| compound | space group | case | experiment | functional | remark | net magnetization [μB/atom] |
|---|---|---|---|---|---|---|
| cubic perovskite RuBaO<sub>3</sub> | Pm-3m, cubic | - | saturation moment per atom 0.16 μB (3C cubic perovskite) | HSE06 | - | 0.40 |
| GdLi<sub>5</sub>O<sub>4</sub> | Pmmn, orthorhombic | - | - | PBE+U | - | 0.70 |
| VZn<sub>2</sub>Ge<sub>2</sub> | Imm2, orthorhombic | - | - | WC | - | 0.34 |
| MoSnO<sub>4</sub> | Cmmm, orthorhombic | - | - | LDA | - | 0.30 |
| Au<sub>4</sub>EuSi<sub>2</sub> | P4<sub>2</sub>/mmc, tetragonal | - | - | PBE+U | - | 1.01 |
| NiCo<sub>2</sub>Fe<sub>3</sub> | P-3m1, trigonal | +2.25% biaxial strain in the (0001) plane | - | r2SCAN | - | 2.23 |
| CaFe2Si2O8 | P-3c1 | - | - | PBE+U | - | 0.00 |
| V<sub>3</sub>TiO<sub>6</sub> | R3, rhombohedral | +0.5% biaxial strain in the (0001) plane | - | PBEsol | - | 0.12 |
| Mn<sub>3</sub>Ge | Pm-3n, cubic | - | Mn3Ge (D0_22, I4/mmm): saturation moment per atom 0.23 μB (298 K, composition Mn3.4Ge) | RPBE | - | 0.60 |
| Ga<sub>2</sub>CrMn | Fm-3m, cubic | +0.75% shear strain between [110] and [001] | - | LDA | - | 1.04 |
| VPtSe2Te2 | P2/m | on the lattice of WPtSe2Te2 | - | PW91 | - | 0.27 |
| TiCoLa<sub>2</sub>O<sub>6</sub> | Fm-3m, cubic | - | - | HSE06 | - | 0.10 |
| orthorhombic Ag1 Fe1 H4 | Cmmm | - | - | LDA | - | 0.30 |
| HfMoTi2O8 | Pmmm | - | - | r2SCAN | - | 0.17 |
| RuSrO<sub>3</sub> | I4/mcm, tetragonal | -3% biaxial strain in the (001) plane, other dimensions held | RuSrO3 (Pnma): net moment 0.324 μB/atom (roughly, extrapolated to 0 K, by SQUID magnetometry, on a single crystal) | r2SCAN | - | 0.40 |
| Sr<sub>3</sub>B<sub>2</sub>Mn<sub>3</sub>O<sub>12</sub> | P-62m, hexagonal | - | - | r2SCAN | - | 0.45 |
| Ti<sub>3</sub>WO<sub>8</sub> | C2/m, monoclinic | +1% biaxial strain in the (001) plane | - | LDA | - | 0.00 |
| ZnMnTe<sub>2</sub> | Cm, monoclinic | +1.5% biaxial strain in the (010) plane | - | rev-vdW-DF2+U | - | 0.00 |
| NiCo2Si | Fm-3m | - | - | r2SCAN | - | 0.81 |
| AlFe<sub>3</sub>H | Pm-3m, cubic | - | - | PBE | - | 1.22 |
| NiFeB | Ima2, orthorhombic | - | - | LDA | - | 0.63 |
| Y3Ni2Si3 | Cmcm | - | - | PBE | - | 0.00 |
| MnGeO3 | R3c | at 5 GPa | - | mBJ | not the ground state | 1.00 |
| Co<sub>3</sub>Fe | Pmm2, orthorhombic | +1% biaxial strain in the (001) plane | - | PBEsol | - | 1.78 |